{"compound": "Al3GaSb4", "space_group": "R3m, no. 160", "method": "r²SCAN", "unit-cell parameter a [Å]": 4.367, "c-axis length [Å]": 42.73}
{"compound": "SnSi2CGe2", "space_group": "P3m1, no. 156", "system": "Al-for-Sn substitution (AlSn), sublattice concentration 1/4", "method": "DFT-LDA", "unit-cell parameter a [Å]": 3.716, "c-axis length [Å]": 9.300, "average distance from the dopant site to its 3 nearest neighbors [Å]": 2.136, "relative change in mean atomic volume [%]": -2.296}
{"compound": "Al3MoTi4", "space_group": "Cm, no. 8", "system": "Nb-for-Ti substitution (NbTi) (next to 6 Al and 8 Ti), doped with 12.5% niobium, biaxially strained by -3% in the ordered crystal's own (100) plane", "method": "GGA-PBEsol", "unit-cell parameter a [Å]": 10.34, "unit-cell parameter b [Å]": 8.850, "c-axis length [Å]": 2.724, "average distance from the dopant site to its 14 nearest neighbors [Å]": 2.919, "relative change in mean atomic volume [%]": -0.005}
{"compound": "La2TaNbO8", "space_group": "P2", "method": "r²SCAN", "unit-cell parameter a [Å]": 5.311, "unit-cell parameter b [Å]": 5.711, "c-axis length [Å]": 5.487}
{"compound": "Ga4P3As", "space_group": "Cm, no. 8", "method": "GGA-PBEsol", "unit-cell parameter a [Å]": 12.88, "unit-cell parameter b [Å]": 3.884, "c-axis length [Å]": 6.726, "mass per unit volume [g cm⁻³]": 4.478, "mean NN distance [Å]": 2.362, "conventional unit cell angle β [deg]": 100.0}
{"compound": "wurtzite MgTe", "measured": "a = 4.54, c = 7.39 Å (wurtzite, 298 K), density 3.85 g/cm³ (wurtzite)", "method": "GGA-PBEsol", "unit-cell parameter a [Å]": 4.562, "c-axis length [Å]": 7.414, "mass per unit volume [g cm⁻³]": 3.775, "mean NN distance [Å]": 2.788, "mean Te–neighbor distance (4 nearest neighbors) [Å]": 2.789}
{"compound": "Al2Sc2YN5", "space_group": "C2/m, no. 12", "method": "GGA-PBE", "unit-cell parameter a [Å]": 10.38, "unit-cell parameter b [Å]": 3.113, "c-axis length [Å]": 7.732, "mass per unit volume [g cm⁻³]": 4.549, "mean NN distance [Å]": 2.143, "mean Y–neighbor distance (6 nearest neighbors) [Å]": 2.338}
{"compound": "NbTa2C3", "space_group": "Immm, no. 71", "method": "GGA-PBE", "unit-cell parameter a [Å]": 3.168, "unit-cell parameter b [Å]": 4.480, "c-axis length [Å]": 9.506, "mass per unit volume [g cm⁻³]": 12.08, "mean NN distance [Å]": 2.234, "min. internuclear distance [Å]": 2.231}
{"compound": "Ta4RuNi", "space_group": "I422", "method": "GGA-PBE", "unit-cell parameter a [Å]": 6.254, "c-axis length [Å]": 5.067, "mass per unit volume [g cm⁻³]": 14.80, "mean NN distance [Å]": 2.627, "min. internuclear distance [Å]": 2.534}
{"compound": "B6P5As", "space_group": "Cm, no. 8", "system": "Si-for-P substitution (SiP) (site 5 of 5), 10% Si doping", "method": "r²SCAN", "unit-cell parameter a [Å]": 10.77, "unit-cell parameter b [Å]": 3.237, "c-axis length [Å]": 9.172, "average distance from the dopant site to its 4 nearest neighbors [Å]": 2.016, "relative change in mean atomic volume [%]": 0.642}
{"compound": "ilmenite-type NbLiO3", "system": "Pb-for-Li substitution (PbLi), sublattice concentration 1/8", "method": "GGA-PBE", "unit-cell parameter a [Å]": 5.315, "c-axis length [Å]": 14.97, "average distance from the dopant site to its 6 nearest neighbors [Å]": 2.458, "relative change in mean atomic volume [%]": 6.561}
{"compound": "TiMg4SiO8", "space_group": "P3m1, no. 156", "system": "F-for-O substitution (FO) (site 1 of 4), 12.5% F doping", "method": "GGA-PBEsol", "unit-cell parameter a [Å]": 5.978, "c-axis length [Å]": 5.012, "average distance from the dopant site to its 4 nearest neighbors [Å]": 2.008, "relative change in mean atomic volume [%]": 1.796}
{"compound": "WZrC2", "space_group": "P-6m2, no. 187", "method": "GGA-PBEsol", "unit-cell parameter a [Å]": 3.034, "c-axis length [Å]": 5.781, "mass per unit volume [g cm⁻³]": 10.77, "mean NN distance [Å]": 2.231, "min. internuclear distance [Å]": 2.188}
{"compound": "CdZnSeS", "space_group": "I212121", "system": "Br substituting for S, 1 in 8", "method": "GGA-PBE", "unit-cell parameter a [Å]": 5.850, "unit-cell parameter b [Å]": 5.859, "c-axis length [Å]": 11.89, "average distance from the dopant site to its 4 nearest neighbors [Å]": 2.812, "relative change in mean atomic volume [%]": 3.108}
{"compound": "Al2TeSe", "space_group": "R3m, no. 160", "method": "PBE+D3(BJ)", "unit-cell parameter a [Å]": 3.899, "c-axis length [Å]": 24.89, "mass per unit volume [g cm⁻³]": 3.961, "mean NN distance [Å]": 2.549, "mean Al–neighbor distance (4 nearest neighbors) [Å]": 2.565}
{"compound": "SnZnAu2Te4", "space_group": "I-42m, no. 121", "method": "GGA-PBEsol", "unit-cell parameter a [Å]": 6.281, "c-axis length [Å]": 12.53}
{"compound": "LiF", "measured": "a = 4.03 Å (298 K, x-ray diffraction)", "method": "GGA-PBE", "unit-cell parameter a [Å]": 4.060}
{"compound": "AlInAsSb", "space_group": "R3m, no. 160", "method": "GGA-PBE", "unit-cell parameter a [Å]": 4.392, "c-axis length [Å]": 21.40, "mass per unit volume [g cm⁻³]": 4.716, "mean NN distance [Å]": 2.583, "min. internuclear distance [Å]": 2.477}
{"compound": "Sc3NTe3", "space_group": "P-62m, no. 189", "system": "Si-for-N substitution (SiN), sublattice concentration 1/4", "method": "GGA-PBEsol", "unit-cell parameter a [Å]": 7.150, "c-axis length [Å]": 3.819, "average distance from the dopant site to its 3 nearest neighbors [Å]": 2.673, "relative change in mean atomic volume [%]": 1.746}
{"compound": "Ta3CN2", "space_group": "Amm2, no. 38", "method": "GGA-PBE", "unit-cell parameter a [Å]": 2.935, "unit-cell parameter b [Å]": 9.233, "c-axis length [Å]": 5.222}
{"compound": "MoW3S7Se", "space_group": "P3m1, no. 156", "system": "Sb-for-S substitution (SbS) (site 3 of 7), 14.3% Sb doping", "method": "r2SCAN+D3(BJ)", "unit-cell parameter a [Å]": 3.182, "c-axis length [Å]": 25.80, "average distance from the dopant site to its 3 nearest neighbors [Å]": 2.877, "relative change in mean atomic volume [%]": 3.328}
{"compound": "rock-salt LuBi", "space_group": "Fm-3m", "measured": "a = 6.16 Å", "method": "r²SCAN", "unit-cell parameter a [Å]": 6.206, "mass per unit volume [g cm⁻³]": 10.67, "mean NN distance [Å]": 3.103, "min. internuclear distance [Å]": 3.103}
{"compound": "NiPtCoFe", "space_group": "P2/m, no. 10", "system": "Zn-for-Fe substitution (ZnFe), 25% Zn doping", "method": "GGA-PBEsol", "unit-cell parameter a [Å]": 4.353, "unit-cell parameter b [Å]": 2.639, "c-axis length [Å]": 4.397, "average distance from the dopant site to its 12 nearest neighbors [Å]": 2.599, "relative change in mean atomic volume [%]": 0.542}
{"compound": "TiBr3", "system": "Pb-for-Ti substitution (PbTi) in a sheet, sublattice concentration 1/8", "method": "GGA-PBEsol", "unit-cell parameter a [Å]": 6.459, "geometric thickness (center to center of the outermost atoms) [Å]": 3.127, "average distance from the dopant site to its 6 nearest neighbors [Å]": 2.922, "change in the in-plane area per atom [%]": 6.705}
{"compound": "InAl4Sb5", "space_group": "R3m", "method": "GGA-PBEsol", "unit-cell parameter a [Å]": 4.411, "c-axis length [Å]": 54.02, "mass per unit volume [g cm⁻³]": 4.551, "mean NN distance [Å]": 2.681, "min. internuclear distance [Å]": 2.659}
{"compound": "Ta2PdS3Se3", "space_group": "Cm, no. 8", "method": "PBE+D3(BJ)", "unit-cell parameter a [Å]": 12.02, "unit-cell parameter b [Å]": 3.290, "c-axis length [Å]": 10.14, "mass per unit volume [g cm⁻³]": 7.380, "mean NN distance [Å]": 2.446, "conventional unit cell angle β [deg]": 115.9}
{"compound": "CdTeMoO6", "space_group": "P-42_1m, no. 113", "measured": "a = 5.286, c = 9.066 Å (293 K, diffraction), density 5.682 g/cm³ (tetragonal, X-ray density from lattice parameters)", "method": "r2SCAN+D3(BJ)", "unit-cell parameter a [Å]": 5.265, "c-axis length [Å]": 9.014, "mass per unit volume [g cm⁻³]": 5.742, "mean NN distance [Å]": 1.861, "mean spacing of neighbouring layers [Å]": 9.014}
{"compound": "RuAl2", "space_group": "I4/mmm", "method": "GGA-PBE", "unit-cell parameter a [Å]": 3.154, "c-axis length [Å]": 8.475}
{"compound": "Ge5Si", "space_group": "I-4m2, no. 119", "method": "GGA-PBE", "unit-cell parameter a [Å]": 4.042, "c-axis length [Å]": 17.11, "mass per unit volume [g cm⁻³]": 4.649, "mean NN distance [Å]": 2.466, "minimum pair distance r_min (H atoms omitted) [Å]": 2.447}
{"compound": "In4P3Sb", "space_group": "P-43m", "method": "r²SCAN", "unit-cell parameter a [Å]": 6.067}
{"compound": "Sn2GeSiO8", "space_group": "C2, no. 5", "method": "GGA-PBEsol", "unit-cell parameter a [Å]": 7.030, "unit-cell parameter b [Å]": 7.021, "c-axis length [Å]": 7.669, "mass per unit volume [g cm⁻³]": 4.089, "mean NN distance [Å]": 1.741, "mean Sn–neighbor distance (4 nearest neighbors) [Å]": 1.956}
{"compound": "Co3Fe2", "space_group": "I4/mmm, no. 139", "method": "GGA-PBE", "unit-cell parameter a [Å]": 2.832, "c-axis length [Å]": 14.17}